Simulation summary

## Fe2O(AsO4) (No. 15)
r2SCAN+U results
maximal altermagnetic spin-splitting energy: 0.41 eV
average altermagnetic (AM) splitting of opposite-spin bands: 0.089 eV

## PmMg14SnBi9 (No. 2), compare: mixture
PBEsol results
remark: 4f levels left out
GGA-PBEsol atomic volume: 30.64 Å^3/atom
E_f (PBEsol): -0.229 eV per atom

## LiTcO4 (No. 63)
PBE results
magnetic moment: 0.00 μB per atom

## CuV4S8 (F-43m)
r2SCAN results
magnetic moment: 0.40 μB per atom

## Se2Br2 (No. 41)
HSE06 results
calculated Eg^dir: 2.65 eV

## LiYTeS (No. 160)
HSE06 results
magnetic moment: 0.00 μB per atom

## ScNi3Rh3B3 (No. 186)
r2SCAN results
D_calc: 8.48 g/cm3
atomization energy per atom: 5.77 eV per atom
total DOS at the Fermi energy: 0.374 per eV per atom

## CaMg2Bi2 (No. 164)
PBE results
atomic volume: 30.7 Å^3/atom
experimental value: volume = 29.57 Å³/atom (173 K, diffraction)

## RbLuHf2O6 (No. 26)
r2SCAN results
formation energy: -3.46 eV per atom

## LaOsN3 (No. 167)
r2SCAN results
incompressibility: 260 GPa

## LiBeH3 (P-1)
r2SCAN results
D_calc: 0.78 g/cm3
energy above the lowest-energy combination of other phases: 1 meV/atom
atomization energy per atom: 2.75 eV per atom

## chalcopyrite AgGaTe2
r2SCAN+rVV10 results
incompressibility: 49 GPa
experimental value: bulk modulus = 41.21 GPa (powder)

## Ni7Os6Be16 (No. 225), non-spin-polarized
r2SCAN results
D_calc: 10.22 g/cm3
atomization energy per atom: 5.17 eV per atom
total DOS at the Fermi energy: 0.372 per eV per atom

## Ba2BiNbN2 (No. 12), non-spin-polarized
r2SCAN+rVV10 results
atomic volume: 30.9 Å^3/atom

## Mn2CoGe2 (No. 139)
r2SCAN results
calculated band gap: 0.00 eV

## CrV3O8 (No. 12)
r2SCAN+U results
calculated band gap: 0.00 eV